Calculated properties

formula & space group & functional & remark & volume [Å^3/atom] & measured \\
\hline
Pt$_6$SiGe & Cm & PET-OMat-S (machine-learned potential) & - & 15.5 & - \\
K$_2$SnI$_6$ & P2$_1$/c & DFT (r2SCAN) & - & 42.7 & - \\
YbAu2Si2 & I4/mmm & MACE-MPA-0 (machine-learned potential) & - & 19.1 & - \\
SrPd & C2/m & PET-MAD-S 1.6 (machine-learned potential) & - & 33.9 & - \\
RbMnP & P4/nmm & MACE-MPA-0 (machine-learned potential) & - & 27.6 & - \\
NaLiWO$_4$ & R3 & DFT (r2SCAN) & - & 15.7 & - \\
V$_2$CoNi$_5$ & I4/mmm & DFT-PBEsol & - & 10.7 & - \\
VCo3Ni4 & I4/mmm & DFT (r2SCAN) & doubtful & 10.8 & - \\
RuCu$_6$Ni$_2$ & Immm & DFT (r2SCAN) & - & 11.6 & - \\
CeOs2Si2 & I4/mmm & DFT-PBEsol & - & 16.7 & - \\
Cr$_2$TaNbC$_4$ & R$\bar{3}$m & DFT (r2SCAN) & - & 10.2 & - \\
IrRhPt$_4$Al$_8$ & P2/m & DFT-PBEsol & - & 15.0 & - \\
InGa$_5$Al$_4$P$_6$Sb$_4$ & C2 & hybrid DFT (HSE06) & - & 24.1 & - \\
Y$_5$Ga$_3$Ge & Cm & DFT (r2SCAN) & - & 24.5 & - \\
Sr$_3$Pd$_2$As$_3$ & Cmcm & DFT-PBEsol & - & 23.9 & - \\
hcp erbium & - & DFT (r2SCAN) & doubtful & 32.6 & volume = 30.64 Å³/atom (diffraction) \\